- Ba2ZrS4 (space group I4/mmm), on the r2SCAN+rVV10 structure: G0W0@r2SCAN calculated smallest valence-to-conduction band separation at the same k-point 2.02 eV
- skutterudite IrSb₃: OFR2 cell parameter a 9.275 angstrom; vs measured: a = 9.25 Å (skutterudite, 300 K, powder XRD Rietveld)